Computed values

We ran DFT-PBE on the (100) surface of HfZrO4 (space group P21) (5.1 Å film) and found that its mean distance to the nearest neighbour is 2.005 Å, its distance between the film's outermost nuclei is 4.236 Å and its shortest distance between two atoms is 1.936 Å. We ran DFT-PBEsol on a neutral O interstitial in ScNbC2 (space group R-3m) (28-atom cell, from the pure elements) and found that its defect formation energy is 0.28 eV. We ran DFT-PBE on In$_{3}$GaAs$_{2}$Sb$_{2}$ (space group Fmm2, orthorhombic) and found that its bulk modulus is 44 GPa. We ran PW91 on a wurtzite aluminum nitride(10$\bar{1}$0) slab (10.8 Å thick film) (remark: doubtful: it includes the strain energy of another functional's geometry) and found that its surface energy is 2.14 J/m². We ran PBE+rVV10L on a δ1-molybdenum mononitride(11$\bar{2}$0) slab (5.7 Å thick film) and found that its calculated band gap is 0.00 eV. When bulk MoN (P63mc) is measured, the band gap is 0 eV (a metal, no gap). We ran DFT-PBE on the (1 0 0) facet of La$_{2}$Sb (lanthanum antimonide) (space group I4/mmm, tetragonal) (9.3 Å thick film) and found that its work function is 2.82 eV. We ran DFT-PBE on the (010) surface of HfZrTiN3 (space group Imm2) (8.9 Å film) and found that its work function is 2.35 eV. When Al$_{2}$B$_{4}$P$_{5}$N (space group C222, orthorhombic) is calculated with DFT-PBEsol, the energy of mixing from AlB2N3 and AlB2P3 in the I-4m2 structure is 252.1 meV/atom.